Calculated properties

formula, space group, functional, V/N [Å³/atom], experiment
Ti₂WIn, P4/mmm, r²SCAN, 17.4, -
HfZr₂Ir₃, Cmcm, r²SCAN, 18.0, -
MoIr7, Fm-3m, r²SCAN, 14.3, -
Al₄CON₂, I4̄2m, r²SCAN, 10.8, -
Rb₂LiAlF₆, Fm3̄m, r²SCAN, 13.2, -
Ag₃Se₄Cl, C2, HSEsol, 24.8, -
BaYAgTe₃, Cmcm, r²SCAN+rVV10, 32.0, volume 31.42 Å³/atom (diffraction)
Zn₃MnFe₈O₁₆, P4̄m2, r²SCAN+U, 10.8, -
Tb₄RuTe, Pnma, r²SCAN, 26.4, -
Sr₃CaO₄, Pm3̄m, r²SCANh, 16.3, -
Sc₄NiPt₂, I4/mmm, GGA-PBEsol, 17.7, -
Fe₄CoGe, P4/mmm, r²SCAN, 12.0, -
Sm₂PdP₂, P6₃/mmc, r²SCAN, 21.7, -
Tl₂Cd₅Se₈, I4̄m2, r²SCAN+rVV10, 28.9, -
LiNiNbO₄, P4₁22, r²SCAN+U, 11.0, -
BaSn₂Bi, P4/mmm, r²SCAN+rVV10, 31.2, -